Computed values

Ag2SiSe3 (No. 36) | r2SCAN's bands fitted to HSE06's (with spin-orbit coupling) | band gap used in the calculation (HSE06 with spin-orbit coupling): 1.49 eV
SrC4O4 (No. 140) | r2SCAN+rVV10 | cell volume per atom: 12.2 Å3/atom
ferroelectric LiNbO3 (No. 161) | r2SCANh (remark: without LO-TO splitting) | highest optical phonon frequency at Γ: 907 cm^-1; vs lab value: LiNbO3 (R-3): highest zone-centre phonon = 738 cm⁻¹ (powder, Raman scattering)
NaAg2GaF6 (No. 14) | r²SCAN | electronic part of the relative permittivity (ε_el): 2.53 | lowest zone-centre optical mode frequency: 47 cm^-1 | ω_max(Γ) with LO–TO splitting: 535 cm^-1
Ca3Al2O6 (No. 146) | r²SCAN | magnetic moment per atom: 0.00 Bohr magnetons per atom
AgCuZnSnTe4 (No. 82) | HSE06 | theoretical electronic band gap: 0.63 eV
YInSe3 (No. 36) | r²SCAN | λ (r2SCAN, electron doping of 0.05 e/atom): 0.64 | r2SCAN logarithmically averaged phonon energy ħω_log with 0.05 added electrons per atom: 8.4 meV | r2SCAN superconducting transition temperature from anisotropic theory with 0.05 added electrons per atom: 2.5 K | SC transition temperature (r2SCAN, electron-doped, 0.05 e⁻/atom): 2.4 K
Li3Pd4Sn11 (No. 38) | r²SCAN | magnetic moment per atom: 0.00 Bohr magnetons per atom
ScCo3C (No. 221) | r²SCAN | enthalpy of formation: -0.17 eV/atom
NiMnO2(OH) (Cmc21), (021) surface | r²SCAN (remark: may be polar) | surface energy: 1.11 J/m^2
BaSnSb2(112) surface (No. 62) | r2SCAN+rVV10 | surface energy: 0.50 J/m^2
Th3N4 (No. 166) | HSE06 | theoretical direct gap E_g^dir: 2.84 eV | theoretical fundamental gap including spin–orbit effects: 2.27 eV | crystallographic density D_x: 10.63 g cm⁻³ | ΔE vs. competing phases: -284 meV atom⁻¹; vs lab value: band gap = 1.7 eV, density = 10.5 g/cm³ (rhombohedral, theoretical density)
ZrNb2W (No. 225) | r²SCAN | v_F (rms): 5.31 10⁵ m/s | ħω_p,a: 7.70 eV | unscreened plasma frequency along b: 7.70 eV | plasma frequency ω_p along c: 7.70 eV
Na2PbO3 (No. 15) | HSE06 | enthalpy of formation: -1.25 eV/atom; vs lab value: Na2PbO3 (phase not stated): formation enthalpy = -205 kcal/mol, or -1.48 eV/atom (298 K)
Zn2VN3 (No. 36) | G₀W₀@r2SCAN (with r2SCAN's spin-orbit coupling added) | theoretical smallest direct gap from G0W0 with spin-orbit coupling: 2.58 eV | theoretical energy difference between the lowest direct and fundamental quasiparticle gaps (G₀W₀ including spin–orbit coupling): 0.22 eV
K2MnTe2 (Ibam) | r2SCAN with the gap of HSE06, with independent particles | thin-film extinction coefficient (k) at λ = 248 nm: 0.98 | 248 nm refractive index (RI) of the film: 2.41